First-principles data

| Crystal | Space group | Case | measured | Functional | Result |
|---|---|---|---|---|---|
| CuTaS3 | Pnma | - | a = 9.49, b = 3.53, c = 11.82 Å (diffraction, on the paper's own axes) | PBEsol | lattice constant a 9.390 Å; lattice constant b 3.474 Å; lattice constant c 11.70 Å; density 5.931 g/cm³; mean distance to the nearest neighbour 2.271 Å; shortest distance between two atoms 2.258 Å |
| Pt2CuAl6 | P-3m1 | - | - | r2SCAN | lattice constant a 4.110 Å; lattice constant c 10.27 Å |
| GaAlO3 | R32 | P atom occupying an O lattice site (site 1 of 2), sublattice concentration 1/24 | - | PBEsol | lattice constant a 4.987 Å; lattice constant c 13.34 Å; mean distance from the doped site to its 4 nearest neighbours 2.227 Å; change in volume per atom 4.591 % |
| titanium | Fm-3m | - | Ti (P63/mmc): density = 4.55 g/cm³ (given as specific gravity); Ti (fcc, Fm-3m): a = 4.116 Å (film, nanostructure, nanocrystalline, ECR plasma sputtered on NaCl, X-ray and electron diffraction) | PBEsol | lattice constant a 4.050 Å; density 4.787 g/cm³; mean distance to the nearest neighbour 2.863 Å; mean distance from Ti to its 12 nearest neighbours 2.863 Å |
| Ga3AlO6 | R3 | - | - | PBEsol | lattice constant a 4.940 Å; lattice constant c 13.32 Å; density 5.877 g/cm³; mean distance to the nearest neighbour 1.905 Å; mean distance from Ga to its 6 nearest neighbours 2.002 Å |
| tin disulfide | Fd-3m | - | SnS2 (P-3m1): density = 4.5 g/cm³ (288 to 298 K) | PBE | lattice constant a 10.56 Å; density 4.129 g/cm³; mean distance to the nearest neighbour 2.605 Å; shortest distance between two atoms 2.605 Å |
| HfNbC2 | Pmmm | under +0.8% of biaxial strain in the (100) plane ({110} on the underlying cubic axes) | - | PBE | lattice constant a 3.212 Å; lattice constant b 3.253 Å; lattice constant c 4.589 Å |
| CsCl-type nickel monoaluminide | - | Li atom occupying a Ni lattice site, sublattice concentration 1/16 | - | PBE | lattice constant a 2.899 Å; mean distance from the doped site to its 8 nearest neighbours 2.550 Å; change in volume per atom 0.686 % |